| Compound | Symmetry | System | Theory | Remark | Result | experimental value |
|---|---|---|---|---|---|---|
| theta-Al2O3 | C2/m | at 2.5 GPa | PET-OMAD-S+D3(BJ) (machine-learned potential) | - | volume 9 Å³/atom | Al2O3 (C2/m) at ambient pressure: volume 9.37 Å³/atom (diffraction) |
| KLaTi2O6 | P4/mmm | applied [100]–[001] shear of +2.4% | DFT-PBEsol | without LO-TO splitting | highest zone-center phonon 736 cm-1 | - |
| Ba3SrNb2O9 | P63/mmc | at 2 GPa | DFT-PBE | - | lattice constant a 6.028 Å; lattice constant c 15.85 Å; density 5.524 g/cm³; mean distance to the nearest neighbour 2.164 Å; shortest distance from Ba to its first shell of neighbours 2.751 Å; longest distance from Ba to its first shell of neighbours 3.037 Å | Ba3SrNb2O9 (P63/mmc) at ambient pressure: a = 6.064, c = 15.38 Å (diffraction) |
| CaPbPt3O8 | R3m | +3% uniaxial strain along [11-20] | DFT (LDA) | - | mean transverse strain -1.213 % | - |